First-principles data

Task: estimate the r²SCAN result for Sr2FeH6 (strontium iron hydride) (space group Fm-3m, cubic).
Answer: ε_∞ 4.00, lattice contribution to the static dielectric constant 5.65, refractive index (RI) 2.00, birefringence Δn 0.000, reflectivity below the band gap 0.111 and electronic contribution to the polarizability 12.1 Å³ per formula unit

Q: What does HSE06 give for Ca3MnN4 (calcium manganese nitride) (space group Pnma, orthorhombic)?
A: The ε_∞ is 7.00, the refractive index (RI) is 2.65, the birefringence Δn is 0.429, the reflectivity below the band gap is 0.204 and the electronic contribution to the polarizability is 17.0 Å³ per formula unit.

Task: estimate the HSE06 result for Cd4Se3S (space group Pmn2_1, orthorhombic).
Answer: ε_∞ 5.75, refractive index (RI) 2.40, birefringence Δn 0.018, reflectivity below the band gap 0.169 and electronic contribution to the polarizability 32.2 Å³ per formula unit
Measurements on CdSe0.75S0.25 (alloy, P63mc) find a refractive index of 2.38 (film, transmission).

Q: What does HSE06 give for BaEu2PtO5 (barium europium platinum oxide) (space group P-4b2, tetragonal)?
A: The ε_∞ is 5.13, the refractive index (RI) is 2.26, the birefringence Δn is 0.062, the reflectivity below the band gap is 0.150 and the electronic contribution to the polarizability is 18.3 Å³ per formula unit.

Task: estimate the HSE06 result for Sn3TiCa4Si4O20 (space group P-1, triclinic).
Answer: ε_∞ 3.25, refractive index (RI) 1.80, birefringence Δn 0.051, reflectivity below the band gap 0.082 and electronic contribution to the polarizability 39.5 Å³ per formula unit

Q: What does r²SCAN and r²SCAN+rVV10 give for V2ZnO2F8 (space group P-1, triclinic)?
A: The ε_∞ is 2.54, the lattice contribution to the static dielectric constant is 3.19, the refractive index (RI) is 1.59, the birefringence Δn is 0.034, the reflectivity below the band gap is 0.052 and the electronic contribution to the polarizability is 14.1 Å³ per formula unit.

Q: What does r²SCAN give for RhF3 (rhodium fluoride) (space group R-3c, rhombohedral)?
A: The ε_∞ is 5.42, the lattice contribution to the static dielectric constant is 1.28, the refractive index (RI) is 2.33, the birefringence Δn is 0.122, the reflectivity below the band gap is 0.159 and the electronic contribution to the polarizability is 6.66 Å³ per formula unit.

Task: estimate the r²SCAN result for CdBaAs2O7 (space group P-1, triclinic).
Answer: ε_∞ 3.24, lattice contribution to the static dielectric constant 7.01, refractive index (RI) 1.80, birefringence Δn 0.036, reflectivity below the band gap 0.082 and electronic contribution to the polarizability 16.4 Å³ per formula unit

Task: estimate the HSE06 result for NaBe2BO3F2 (space group C2, monoclinic).
Answer: ε_∞ 2.10, refractive index (RI) 1.45, birefringence Δn 0.090, reflectivity below the band gap 0.033 and electronic contribution to the polarizability 6.02 Å³ per formula unit

Q: What does r²SCAN+U and HSE06 give for CsVF4 (cesium vanadium fluoride) (space group P2/c, monoclinic)?
A: The ε_∞ is 2.37, the lattice contribution to the static dielectric constant is 4.64, the refractive index (RI) is 1.54, the birefringence Δn is 0.025, the reflectivity below the band gap is 0.045 and the electronic contribution to the polarizability is 7.42 Å³ per formula unit.

Task: estimate the r²SCAN result for BaAu2O4 (barium gold oxide) (space group I4_1/a, tetragonal).
Answer: ε_∞ 5.84, lattice contribution to the static dielectric constant 4.30, refractive index (RI) 2.42, birefringence Δn 0.354, reflectivity below the band gap 0.172 and electronic contribution to the polarizability 15.8 Å³ per formula unit

Q: What does r²SCAN give for half-Heusler SnAuY?
A: The ε_∞ is 19.6, the lattice contribution to the static dielectric constant is 0.83, the refractive index (RI) is 4.43, the birefringence Δn is 0.000, the reflectivity below the band gap is 0.399 and the electronic contribution to the polarizability is 15.4 Å³ per formula unit.